Simulation summary

W2ReS5Te (Cm) by rVV10 => formation energy -0.55 eV per atom
RbICl2 (P63/mmc) by optB88-vdW => formation energy -1.36 eV per atom [experimental value: RbICl2 (Pnma): formation enthalpy = -491.3 kJ/mol (powder, reaction calorimetry with aqueous silver nitrate)]
SiO2 (I-4) by r2SCAN+D3(BJ)-ATM => formation energy -3.01 eV per atom [experimental value: SiO2 (low-quartz, P3121): formation enthalpy = -910.6 kJ/mol, or -3.1461 eV/atom (298 K)]
SrMg2SnSi (I4mm) by PBEsol => formation energy -0.40 eV per atom
SbTeS (C2/m) by PBEsol => formation energy -0.15 eV per atom
HfTaSe2Te2 (P2/m) by rev-vdW-DF2 => formation energy -0.81 eV per atom
Pd2Si (Fm-3m) by HSE06 => formation energy -0.75 eV per atom [experimental value: Pd2Si (P-62m): formation enthalpy = -240 kJ/mol (298 K)]
SrAg2SiSSe3 (P1) by PBEsol => formation energy -0.77 eV per atom
ordered Ta0.5Nb0.5Mo5 (C2/m) by rVV10 (remark: doubtful: it includes the strain energy of another functional's geometry) => formation energy -0.06 eV per atom
Cs4Na2Li2TeSe3 (Fmm2) by PET-OMat-S (machine-learned potential) => formation energy -1.10 eV per atom
La2CuGeAl6 (P4mm) by HSE06 => formation energy -0.49 eV per atom
AgY2AsTe2 (I-4m2) by PET-MAD-S 1.6 (machine-learned potential) => formation energy -1.03 eV per atom